crystal	symmetry	system	method	remark	computed band gap [eV]	lab value
zinc-blende indium phosphide	F-43m, cubic	(110) surface, 12.6 Å film	PBE+D3	-	1.0	bulk InP (F-43m): band gap = 1.34 eV (298 K)
sanmartinite (zinc tungstate)	-	(001) surface, 7.4 Å film	DFT-PBE	-	2.1	-
rock-salt rubidium bromide	-	(001) surface, 10.2 Å film	DFT-HSE06	-	5.3	bulk RbBr (rocksalt, Fm-3m): band gap = 7.4 eV
Cd4Mg4Se3Te5	Pm, monoclinic	-	DFT-r2SCAN	-	1.6	-
orthorhombic tridymite (SiO2)	C2221	(110) surface, 13.1 Å film	HSE06@PBE	-	3.9	bulk SiO2 (quartz, P3121): band gap = 9.0 eV (approximate)
2H-gallium phosphide	-	-	WC	-	1.2	GaP (P63mc): band gap = 2.19 eV (nanostructure, film, 10 K, photoluminescence excitation)
hafnium zirconium selenide (HfZrSe4)	C2/m, monoclinic	isolated sheet, 2 layers	PBE0@PBE	doubtful: the step to a band edge, which was taken from another method's bands, may not hold here	1.7	-
Mn2SiGe	P21	(100) surface, 9.2 Å film	DFT-r2SCAN	-	0.0	-
HfTiN2Br2	P21/m	-	DFT-HSE06	-	2.2	-
Hf3C2N	C2/m, monoclinic	-	DFT-PBE	-	0.0	-
orthorhombic germanium monosulfide	-	isolated sheet, 2 layers	HSE06@PBE	-	2.3	GeS (Pnma): band gap = 1.6 eV (nanostructure, 60 layers, absorption edge)
BiSb3S2Te4	-	isolated sheet	DFT (LDA)	-	0.7	-